r2SCAN gives Zn2RhIr3S8 (space group #215) a density of 7.12 g/cm³, an energy above the convex hull of competing phases of 4 meV/atom and a cohesive energy (E_coh) of 4.47 eV atom⁻¹.
r2SCAN gives ThMnAsN (space group #129) a calculated minimum direct band gap of 1.12 eV.
r2SCAN gives Bi2O3 (space group P42/m) a V/N of 18 Å³/atom. When Bi2O3 (P-421c) is measured, the volume is 16.88 Å³/atom (diffraction).
r²SCAN+rVV10 gives Bi2Cu2Se5 (space group P63/mmc) a formation energy of -0.2 eV atom⁻¹.
r2SCAN gives Li2Nb3O3 (space group #8) a density of 6.00 g/cm³, an energy above the convex hull of competing phases of 57 meV/atom, a cohesive energy (E_coh) of 5.80 eV atom⁻¹ and a DOS at the Fermi level of 0.26 per eV per atom.
r2SCAN predicts that MnPdGe2 (space group #14) has a V/N of 16 Å³/atom.
r2SCAN gives Zr2Cr4Si5 (space group #72) a maximum atomic magnetic moment μ_max of 1.86 μB, a volume magnetization μ_0M of 0.00 T, a modulus of the electron spin polarization P(E_F) of 0.00 % and an E(lowest non-FM order) − E(FM) of -63 meV per magnetic atom.
r2SCAN gives B5C2 (space group #14) a shear elastic modulus of 293 GPa and an elastic modulus of 643 GPa.